Computed values

We ran PBEsol on LaAgCs2Cl6 in Fm-3m and found that its cell volume per atom is 31.6 A^3/atom.
We ran PBEsol on SnTiSi2O8 in Pmmm and found that its compression modulus is 240 GPa.
When tetragonal barium metatitanate ((110) plane strained biaxially by +2.4%) is calculated with GW (G0W0 from PBEsol), the calculated band-gap energy is 3.41 eV. Experiment gives unstrained BaTiO3 (tetragonal, P4mm) a band gap of 3.2 eV (approximate).
When a 2D sheet of BiSbTe3 (biaxially strained in plane by -0.5%) is calculated with PBEsol, the effective mass of electrons is 0.09 m_0.
We ran PBEsol on Al2CoRu in Fm-3m and found that its cell volume per atom is 12.3 A^3/atom.
We ran MS2 on a 2D sheet of GeBi2Te4 (biaxially strained in plane by +6%) (remark: doubtful) and found that its work function Φ is 5.06 eV.
We ran SevenNet-0+D3(BJ) (machine-learned potential) on LuScO3 in R-3c and found that its cell volume per atom is 13.1 A^3/atom.
When Hf3Ru3As2P in P-6 (+3% biaxial strain in the (11-20) plane, other dimensions held) is calculated with PET-MAD-S 1.6 (machine-learned potential), the strain-induced change in total energy is 35.02 meV per atom and the average in-plane stress (tensile positive) is 11.30 GPa.
When Ga4SeS3 in P-3m1 (P-3m1 order with 17% unlike pairs) is calculated with GLLB-SC (remark: doubtful), the effective mass of electrons is 0.23 m_0.
We ran r2SCAN+rVV10 on ScBN2 in Cmm2 and found that its calculated band-gap energy is 0.00 eV.
When Zr3HfC4 in Pm-3m (+2.4% (110) biaxial strain, out-of-plane dimension fixed) is calculated with PBEsol, the average DOS within approximately ±0.2 eV of the Fermi level is 0.150 states/eV per atom, the strain-induced change in total energy is 25.29 meV per atom and the average in-plane stress (tensile positive) is 12.74 GPa.
We ran PBE on trinickel aluminide in Fm-3m (remark: doubtful) and found that its average DOS within approximately ±0.2 eV of the Fermi level is 0.752 states/eV per atom.
We ran LAK on SnPbO2 in Pma2 and found that its calculated band-gap energy is 1.93 eV.
When BiBa4Sb in I4mm ((001) plane strained biaxially by -3%) is calculated with AM05, the cell volume per atom is 40.5 A^3/atom.
We ran WC on Ga5P4As in Cm and found that its directionally averaged hole effective mass (harmonic mean) is 0.208 m_0.
We ran PBE on Bi2ZrWO8 in C2 (-1.2% biaxial strain in the (010) plane) (remark: doubtful) and found that its effective mass of electrons is 0.85 m_0.
When Sr2YVO6 in Fm-3m is calculated with PBEsol, the calculated band-gap energy is 1.39 eV.
We ran PBEsol on a 2D sheet of W2S3Se (uniaxial strain of +1.5% parallel to the shortest primitive vector, no Poisson relaxation) and found that its strain-induced change in total energy is 2.786 meV per atom and its σ2D (uniaxial, tensile positive) is 2.095 N/m.
We ran r2SCAN on hexagonal trisodium antimonide in P6_3/mmc (under an applied pressure of 0.5 GPa) and found that its volume change is -2.407 %.
When MoWO6 in P2_1/m (under an applied pressure of 8 GPa) is calculated with PBE, the cell parameter a is 6.564 Å, the b-axis lattice constant is 5.261 Å, the lattice parameter c is 6.564 Å, the D_calc is 5.741 g/cm3, the average nearest-neighbor distance is 1.804 Å and the longest O–neighbour distance in the first coordination sphere is 1.889 Å.
When ScAuGe in P63mc (+1% biaxial strain in the (11-20) plane) is calculated with PET-OMAD-S (machine-learned potential), the cell volume per atom is 18.3 A^3/atom. In experiments on unstrained ScAuGe (P63mc), the volume is 18.34 Å³/atom (diffraction).
When filled skutterudite Fe4LaAs12 in Im-3 is calculated with optB86b-vdW, the highest spin magnetic moment among all atomic sites is 0.221 μ_B.
We ran LAK on SnHf2SiO8 in I-4m2 ((001) plane strained biaxially by -1.5%) and found that its cell volume per atom is 11.8 A^3/atom.
When LiCdF3 in Pm-3m is calculated with PBEsol, the cell volume per atom is 16.5 A^3/atom.
When La2O3 in P6/mmm (-2% biaxial strain in the (0001) plane) is calculated with HSE06@PBE, the calculated band-gap energy is 2.78 eV. Experiment gives unstrained La2O3 (P-3m1) a band gap of 6.0 eV (indirect, approximate).
When vacancy-ordered double perovskite rubidium hexachlorotitanate(IV) in Fm-3m is calculated with HSE06, the calculated Eg (direct) is 3.554 eV.
When Ni2Pd2SiGe3 in Pm ((001) plane strained biaxially by +3.6%) is calculated with TPSS, the average DOS within approximately ±0.2 eV of the Fermi level is 0.295 states/eV per atom.
When L12 Fe3Pd in Pm-3m is calculated with r2SCAN, the average DOS within approximately ±0.2 eV of the Fermi level is 1.005 states/eV per atom, the spin polarization near the Fermi level is -70.74 % and the highest spin magnetic moment among all atomic sites is 3.016 μ_B.
We ran LDA on Cu3Au-type NiPt3 and found that its average DOS within approximately ±0.2 eV of the Fermi level is 1.635 states/eV per atom, its average vF is 3.024 10⁵ m/s, its G_Hill is 100.9 GPa, its VRH-averaged elastic modulus E is 271.4 GPa, its C11 is 388.6 GPa and its C12 is 242.7 GPa.
We ran PBEsol on L10-ordered GaMn (AFM, alternating (001) planes) and found that its calculated band-gap energy is 0.00 eV.
When SnSi5 in P3m1 is calculated with rSCAN (remark: doubtful: the gap is so narrow that the bands may be inverted), the directionally averaged hole effective mass (harmonic mean) is 0.193 m_0.
When Co6GeSi2 in P-62m (using the Pd6GeSi2 cell parameters) is calculated with PBE, the average DOS within approximately ±0.2 eV of the Fermi level is 1.407 states/eV per atom, the spin polarization near the Fermi level is -80.43 % and the highest spin magnetic moment among all atomic sites is 1.463 μ_B.